DFT results

Compound & Space group & Theory & Computed maximum gap around the Fermi energy [eV] & Computed E$_{gap}$ (HOMO-LUMO) [eV] & measured \\
\hline
PbBiO$_{2}$Cl & P2$_{1}$/m & vdW-DF-cx & 2.175 & 2.175 & PbBiO2Cl (alloy, I4/mmm): band gap = 2.4 eV (absorption edge in diffuse reflectance at ambient pressure) \\